Calculations on spinel cadmium ferrite (Fd3̄m) with AM05 yield a volume of 11.6 Å³/atom.
Calculations on CaMn₂O₄ marokite with r2SCAN+rVV10 yield a volume of 10.7 Å³/atom. Measurements on it find a volume of 10.64 Å³/atom (2 K, diffraction).
With rev-vdW-DF2, we obtain for MnP-type platinum silicide an energy of formation of -0.65 eV/atom. When it is measured, the formation enthalpy is -120 kJ/mol (298.15 K).
Calculations on tetradymite-type Sb₂Te₂Se (R3̄m) with r²SCAN yield a longitudinal speed of sound of 2.70 km/s, a transverse speed of sound of 1.57 km/s and a Debye temperature of 149 K.
With HSE06+D3, we obtain for vacancy-ordered double perovskite cesium hexabromostannate a lattice constant a of 10.740 Å. Experiment gives it a = 10.79 Å (J1_1 (K2PtCl6 type), diffraction).
With BLYP, we obtain for BaSm2CuO5 (Pnma) (remark: of the electrons alone, at long wavelengths) a refractive index of 2.52 and a birefringence of 0.505.
With SCAN, we obtain for PbCu2O2 (C2/c) a lattice constant a of 8.106 Å, a lattice constant b of 8.287 Å, a lattice constant c of 6.027 Å and a cell angle β of 132.65 degrees. In the lab, it shows a = 8.223, b = 8.289, c = 6.015 Å (diffraction, on the paper's own axes).
Calculations on Ti₃SiC₂ (titanium silicon carbide) (P6₃/mmc) with PET-OMAD, Reuss's bound at 300 K, on a structure that the potential relaxed and DFT didn't yield a bulk modulus of 176 GPa. In the lab, it shows a bulk modulus of 206 GPa (diamond-anvil cell XRD).